cubic ReSSe (space group No. 216) by GGA-PBEsol => average volume per atom 18.4 Å^3/atom
BeCd3S4 (space group I-42m) by DSH => theoretical band-gap energy 3.18 eV
cubic Ra₂LaAsO₆ (space group No. 225) by r²SCAN (remark: doubtful) => directional harmonic mean hole mass ⟨1/mh*⟩⁻¹ 1.989 m_e
Y2Cu2Zn (space group Immm), on the lattice of Y2Pt2Zn by LDA => D(E) averaged from about 0.2 eV below to about 0.2 eV above EF 0.846 states/eV per atom
monoclinic NiGa₂S₄ (space group No. 12), -4.5% [010] uniaxial strain, lateral dimensions fixed by OFR2 => net spin moment 0.00 Bohr magnetons per atom
Cs2ScInI4Br2 (space group P-1) by AM05 (remark: doubtful) => electron band mass 2.81 m_e
orthorhombic Pb₃O₄ (space group No. 55), +1.5% uniaxial deformation along [010] by HSE => theoretical band-gap energy 1.87 eV; vs measured: Pb3O4 (P42/mbc): band gap 2.1 eV (n-type)
BaMgPd2Al2 (space group P-3m1) by LDA => D(E) averaged from about 0.2 eV below to about 0.2 eV above EF 0.572 states/eV per atom
monoclinic RhTeS₂ (space group No. 12), ε_biax = +2.4% in the (001) plane by HISS (remark: without LO-TO splitting) => top zone-centre optical mode 378 cm^-1
tetragonal YScNb₂O₈ (space group No. 82) by HSE => theoretical band-gap energy 5.09 eV
tetragonal AgCuGa₂Se₄ (space group No. 121) by PET-OMAD-S (machine-learned potential) => average volume per atom 22.9 Å^3/atom
rhombohedral RbOsF₆ (space group No. 148), in the unit cell of KOsF₆ by r²SCAN+SOC => net spin moment 0.36 Bohr magnetons per atom
ThSi2-type YSi₂, -3% uniaxial deformation along [100] by MVS => D(E) averaged from about 0.2 eV below to about 0.2 eV above EF 0.339 states/eV per atom
RbPN2 (space group Fd-3m) by HSE => lattice parameter along the a axis 7.461 Å, mass density 4.621 g/cm^3, average nearest-neighbor distance 1.985 Å
trigonal YGa₄ScN₆ (space group No. 156) by SevenNet-l3i5 (machine-learned potential) (remark: without LO-TO splitting) => top zone-centre optical mode 659 cm^-1
RuIr2Ag (space group P3m1) by MACE-MPA-0 (machine-learned potential) => shear modulus (VRH average) 95.99 GPa, polycrystalline Young's modulus (Hill) 253.7 GPa, elastic constant C11 455.8 GPa, elastic constant C12 192.7 GPa, elastic constant C13 132.5 GPa, elastic constant C33 341.2 GPa
N2O (space group Pnma) by LDA => min. optical phonon freq. at Γ (imag. as negative) 47.50 cm^-1
Sc2MgSi2 (space group P4/mbm) by GGA-PBEsol => compression modulus 91 GPa
orthorhombic Cu₃Ni₃Sn₂ (space group No. 69), ε_biax = +3% in the (100) plane by PET-OMat-S (machine-learned potential) => average volume per atom 13.8 Å^3/atom
rhombohedral BaTiP₂ (space group No. 166) by r²SCAN => min. optical phonon freq. at Γ (imag. as negative) 107.4 cm^-1
tetragonal TaPt (space group No. 129), ε_biax = +3% in the (100) plane by MS-B86bl => average volume per atom 16.8 Å^3/atom
hexagonal LiBrF₂ (space group No. 194) by r²SCAN => mass density 3.402 g/cm^3, average nearest-neighbor distance 2.051 Å, lattice parameter along the a axis 3.486 Å, lattice constant c 11.58 Å, ⟨d⟩ from the Li site to its 6 NNs 2.202 Å
VN2F4 (space group P-1) by LDA (remark: doubtful) => electron band mass 5.23 m_e
cubic Cs₂LiAlCl₆ (space group No. 225), in the unit cell of Cs₂LiScCl₆ by GW (G₀W₀@HSE06) => theoretical band-gap energy 7.00 eV
MgS (space group F-43m) by vdW-DF2 => average volume per atom 24.2 Å^3/atom; vs measured: MgS (Fm-3m): volume 17.61 Å³/atom (diffraction)
TiHf2S2Se4 (space group C2) by rVV10 => ΔEf -1.33 eV/atom
NaInSeTe (space group I212121) by GGA-PBEsol => directional harmonic mean hole mass ⟨1/mh*⟩⁻¹ 0.412 m_e, shear modulus (VRH average) 5.69 GPa, polycrystalline Young's modulus (Hill) 15.60 GPa, Poisson's ratio (Voigt–Reuss–Hill average) 0.371, vL (polycrystal) 2.538 km/s
monoclinic ZnSbAs₂ (space group No. 8), in the unit cell of SnSbAs₂ by PBEsol+SOC (remark: doubtful: a control may not isolate what it is meant to, or may not be quite as described) => D(E) averaged from about 0.2 eV below to about 0.2 eV above EF 0.439 states/eV per atom, mean Fermi speed 5.652 10⁵ m/s
trigonal Cd₃HgBe₂Te₆ (space group No. 156) by CAM-B3LYP => average volume per atom 31.1 Å^3/atom
Sr2Pd2FeRuGe4 (space group C222) by r²SCAN => theoretical band-gap energy 0.00 eV
BaAgBiSeS2 (space group Pm) by GGA-PBEsol => ΔEf -0.91 eV/atom
rhombohedral CsYTe₂ (space group No. 160) by GGA-PBEsol (remark: doubtful) => directional harmonic mean hole mass ⟨1/mh*⟩⁻¹ 0.381 m_e